Computed values

tetragonal SnTiO₃ in I4/m, no. 87 | vdW-DF-C09 | theoretical bandgap 1.30 eV; vs measured: SnTiO3 (R-3): band gap 1.82 eV (powder, diffuse reflectance)
orthorhombic Sn₂Pb₃Si₃ in Amm2, no. 38 | WC (remark: doubtful: it includes the strain energy of another functional's geometry) | heat of formation 0.32 eV atom⁻¹
tetragonal ordered Ba₀.₇₅Sr₀.₂₅Mg in P4/mmm, no. 123, +3% uniaxial strain parallel to [001] | DFT (r2SCAN) | DOS within ~0.2 eV of EF 0.846 states/eV per atom | uniaxial stress (+ tensile, − compressive) 0.162 GPa
monoclinic Mo₃SSe₅ in Cm, no. 8 | PBEsol+DMFT | largest lasting magnetic moment of any d shell in the paramagnetic regime 0.078 Bohr magnetons | largest instantaneous d-shell moment m_inst 1.754 Bohr magnetons
tetragonal MnRh₂In in P4/mmm, no. 123, (001)-plane biaxial strain: -2% | rMS-RPBEl | total magnetic moment per atom 1.13 Bohr magnetons per atom
monoclinic V₂InO₆ in C2/m, no. 12, (001)-plane biaxial strain: +1.5% | DFT (PBEsol) | DOS within ~0.2 eV of EF 0.380 states/eV per atom | near-EF spin polarization 89.99 % | maximum site-projected spin moment 0.504 Bohr magnetons | energy difference ΔE with respect to the unstrained lattice 4.419 meV/atom | average in-plane normal stress (+ tensile, − compressive) 4.325 GPa
Cr3GaTiSe8 in R3m, spins up-up-down | DFT (r2SCAN) | maximum site-projected spin moment 3.032 Bohr magnetons | magnetic energy difference ΔE vs. the FM-start calculation 42.16 meV per Cr atom
Ge3TeSeS4, sheet, on the lattice of Sn3TeSeS4 | DFT (r2SCAN) (remark: doubtful) | electron band mass 0.35 m_e
pre-perovskite PbTiO3 in I4/m, -3.6% uniaxial strain along [001], other dimensions held | DFT (r2SCAN) | average nearest-neighbour interatomic distance 1.909 angstrom | shortest Pb nearest-neighbour distance 2.248 angstrom | longest Pb–neighbour distance in the first coordination sphere 2.552 angstrom
orthorhombic Cr₂B in Fddd, no. 70 | DFT (r2SCAN) | unit-cell parameter a 4.189 angstrom | unit-cell parameter b 7.293 angstrom | c lattice constant 14.51 angstrom | theoretical density 6.882 g cm⁻³ | average nearest-neighbour interatomic distance 2.154 angstrom | shortest B nearest-neighbour distance 2.103 angstrom; vs measured: a = 4.261, b = 7.402, c = 14.704 Å (powder, X-ray diffraction, on the paper's own axes), density 6.53 g/cm³ (orthorhombic, calculated from lattice constants)
D019 Fe₃Ge, parallel spins | mBEEF | total magnetic moment per atom 1.80 Bohr magnetons per atom; vs measured: Fe3Ge (ε (hexagonal), P63/mmc): saturation moment per atom 1.65 μB
orthorhombic SnS in Imm2, no. 44 | rev-vdW-DF2 | average volume per atom 26.7 Å3/atom; vs measured: SnS (Pnma): volume 24.54 Å³/atom (diffraction)
orthorhombic LaCoAlGa in Cmc2₁, no. 36, keeping the YCoAlGa lattice | TM | DOS within ~0.2 eV of EF 0.532 states/eV per atom
orthorhombic MnCu₂ in Pnma, no. 62 | PBEsol+DMFT | largest lasting magnetic moment of any d shell in the paramagnetic regime 3.270 Bohr magnetons | largest instantaneous d-shell moment m_inst 3.470 Bohr magnetons
rhombohedral Ca₄Co₃Ir₃Pb₂ in R3̄m, no. 166, (0001)-plane biaxial strain: +2% | DFT (r2SCAN) | strain perpendicular to the (0001) plane -1.226 %
hexagonal LaGa₂ in P6/mmm, no. 191, -2% uniaxial strain parallel to [11̄00] | DFT (r2SCAN) | average volume per atom 23.7 Å3/atom; vs measured: unstrained LaGa2 (P6/mmm): volume 23.71 Å³/atom (diffraction)
monoclinic Pb₃P₂O₈ in C2/m, no. 12 | r2SCAN+rVV10 | heat of formation -2.16 eV atom⁻¹; vs measured: Pb3P2O8 (C2/c): formation enthalpy -620.3 kcal/mol, or -2.069 eV/atom (single crystal, 298 K)
rhombohedral Ga₂Al₂As₃Sb in R3m, no. 160 | PET-MAD-S 1.6 (machine-learned potential) (remark: without LO-TO splitting) | highest-frequency Γ mode without LO–TO splitting 373 cm⁻¹
orthorhombic Pb₂ZrSnO₆ in Pmm2, no. 25, (001) in-plane biaxial strain of +2%, no out-of-plane cell relaxation | DFT (PBEsol) | energy difference ΔE with respect to the unstrained lattice 11.57 meV/atom | average in-plane normal stress (+ tensile, − compressive) 6.283 GPa
BaRhBiO6 in P312 | DFT (PBEsol) | maximum site-projected spin moment 0.823 Bohr magnetons
orthorhombic ZrCrSb in Pnma, no. 62 | DFT-LDA | total magnetic moment per atom 0.00 Bohr magnetons per atom
rhombohedral CrVF₆ in R3̄, no. 148 | DFT (PBEsol) | average volume per atom 11.9 Å3/atom
trigonal CaScCu₂Ge₂ in P3̄m1, no. 164 | MACE-MPA-0 (machine-learned potential) (remark: without LO-TO splitting) | highest-frequency Γ mode without LO–TO splitting 220 cm⁻¹
tetragonal Ni₃AgIn₅ in I4̄m2, no. 119 | PET-OMat-S (machine-learned potential) | elastic tensor component C44 23.54 GPa | VRH Poisson's ratio 0.338 | longitudinal wave velocity of the polycrystalline aggregate 3.763 km/s | S-wave velocity of the polycrystalline material 1.862 km/s | elastic Debye temperature θD 230.2 K